First-principles data

According to r²SCAN+SOC, the (100) surface of BaPdSi3 (space group I4mm) (4.4 Å film) has an electron work function of 3.42 eV. According to HSE06, the (100) surface of W3Si4 (space group I4/mmm) (7.9 Å film) has a density of states within about 0.2 eV of the Fermi energy of 0.351 states/eV per atom. At the rMS-RPBEl level, InSrN (space group P4/nmm) shows a density of states within about 0.4 eV of the Fermi energy of 0.159 states/eV per atom. According to HISS, a slab model of the (100) surface of RhHfSi (thickness ~13 Å, Nb replacing the outermost Hf atoms) has a net magnetization of 0.11 μ_B/atom. According to N12, Mn_Ti (12-fold site) in Ti5Te4 (space group I4/m) (doped with 10% manganese) has a density of states within about 0.4 eV of the Fermi energy of 0.782 states/eV per atom, a spin polarisation near the Fermi level of 5.90 % and a max. atomic spin moment ms of 2.131 μB. According to PET-MAD-S 1.6 (machine-learned potential), Cu_Rh in RhMn3Nb2 (space group P63/mmc) (1 out of 6) has a substitution energy E_sub of 1.24 eV. According to OFR2, O_i⁰ in IrMgO4 (space group P21/c) (simulation box of 24 atoms) has a density of states within about 0.4 eV of the Fermi energy of 0.625 states/eV per atom. According to HSE06, a (11-20) slab of Cu2PtRh (space group R3m) (6.6 Å slab) has a calculated Eg of 0.00 eV. At the BEEF-vdW level, Na6CrFeSi2C2O14 (space group Pm) (remark: not the ground state; doubtful) shows a directionally averaged hole effective mass (harmonic mean) of 5.487 m0. According to HSEsol, the (100) surface of Rb2PdP2 (space group Cmcm) (13.0 Å film) (remark: doubtful: it includes the strain energy of another functional's geometry) has a specific surface energy of 0.35 J m⁻². According to r2SCAN, PbSn2Cd3As3Sb3 (space group Cm) has a density of states within about 0.4 eV of the Fermi energy of 0.117 states/eV per atom, a shear modulus (VRH average) of 17.71 GPa, a polycrystalline Young's modulus (Hill) of 46.75 GPa, an excess enthalpy over a mechanical mixture of R3m CdSnAsSb and R3m CdPbAsSb of -0.721 meV per atom, a Poisson's ratio (Voigt–Reuss–Hill average) of 0.320 and a longitudinal sound speed in the polycrystalline material of 3.362 km/s. At the rVV10 level, an atomically thin sheet of ordered SnMoS2.5Se1.5 (space group Cm) (1 layer thick) shows a CBM effective mass of 1.13 m0. At the optPBE-vdW level, In3Ni3LuY2 (space group Amm2) (remark: doubtful: it includes the strain energy of another functional's geometry) shows a formation enthalpy of -0.52 eV per atom. At the BEEF-vdW level, v_Ti⁰ in ordered TiIn0.5Ga0.5 (space group P4/mmm) (simulation box of 32 atoms) shows a density of states within about 0.4 eV of the Fermi energy of 0.805 states/eV per atom. According to PBEsol, Y2Ba2Ge2O (space group I4/mmm) has a formation enthalpy of -1.45 eV per atom. At the PBEsol level, Hf_Ti (6-fold site) in VTi3Te6 (space group R-3) (1 out of 12) shows a density of states within about 0.4 eV of the Fermi energy of 0.707 states/eV per atom, a spin polarisation near the Fermi level of 11.30 %, a total spin magnetic moment of the cell of 7.036 μB and a max. atomic spin moment ms of 1.735 μB. According to r²SCAN+SOC, N_i⁰ in ordered Y3Sc0.5Ga0.5N4 (space group P2/m) (32-atom supercell, elemental reference states) has a formation energy of 1.73 eV. At the HSE06 level, a (11-20) slab of Sn2Au2LaBa (space group P-3m1) (4.8 Å slab) shows a density of states within about 0.2 eV of the Fermi energy of 0.701 states/eV per atom. At the HSE06 level, a (100) slab of RhTi2Si2 (space group P4/mbm) (12.2 Å slab) shows a density of states within about 0.2 eV of the Fermi energy of 0.378 states/eV per atom. According to SCAN+rVV10, MoSnIn2O8 (space group Cmmm) (remark: doubtful: it includes the strain energy of another functional's geometry) has a formation enthalpy of -1.94 eV per atom. At the HSE06 level, ordered In0.75Ga0.25As (space group Pm-3m) shows a calculated Eg of 0.00 eV. As measured, In0.75Ga0.25As (alloy, F-43m) has a band gap of 0.57 eV (13 K, photoluminescence). At the rVV10 level, F_O (1-fold site) in MoVO5 (space group P4/n) (doped with 10% fluorine) shows a density of states within about 0.4 eV of the Fermi energy of 0.277 states/eV per atom, a spin polarisation near the Fermi level of 83.26 %, a total spin magnetic moment of the cell of 2.998 μB and a max. atomic spin moment ms of 1.483 μB. At the HSE06 level, SrBaNaO6At (space group F-43m) (remark: doubtful) shows a directionally averaged hole effective mass (harmonic mean) of 1.583 m0. At the MACE-MPA-0 (machine-learned potential) level, GaTi3Zr3Sb2 (space group P-62m) shows a bulk modulus of 118 GPa. At the PBEsol level, Hf_Ti (next to 4 Pt, 4 Ti and 4 Zn) in ZnPt2Ti3 (space group Pmma) (1 out of 12) (remark: doubtful) shows a total spin magnetic moment of the cell of 0.000 μB, a max. atomic spin moment ms of 0.000 μB and a spin polarisation near the Fermi level of -2.21 %. At the PET-OMAD-S (machine-learned potential) level, InPt9TiHf (space group I4/mmm) shows a bulk modulus of 221 GPa. According to PBE0, Au_Cu in chalcopyrite CuBS2 (1 out of 8) has a calculated maximum gap around the Fermi energy of 3.499 eV and a calculated highest occupied to lowest unoccupied eigenvalue gap of 3.499 eV. Measurements on undoped CuBS2 (I-42d) find a band gap of 3.61 eV (powder, UV-Vis diffuse reflectance). According to BEEF-vdW, a (10-10) slab of GaRuU (space group P-62m) (17.4 Å slab) (remark: doubtful: it includes the strain energy of another functional's geometry) has a specific surface energy of 1.57 J m⁻². According to r²SCAN+rVV10, B6P5N (space group P-62m) (remark: doubtful) has a directionally averaged hole effective mass (harmonic mean) of 0.241 m0. At the PBEsol level, the (101) surface of FeCu2Al4 (space group I4/mmm) (3.8 Å film) shows an electron work function of 4.48 eV. At the r²SCAN+SOC level, C_i⁰ in ordered Hf0.5Ti1.5C (space group P63/mmc) (48-atom supercell, elemental reference states) (remark: doubtful: it includes the strain energy of another functional's geometry) shows a formation energy of -2.33 eV. According to MS-B86bl, v_Cs⁰ (7-fold site) in LiCs2PO4 (space group Cmc21) (32-atom supercell, elemental reference states) (remark: doubtful: it includes the strain energy of another functional's geometry) has a formation energy of 3.60 eV.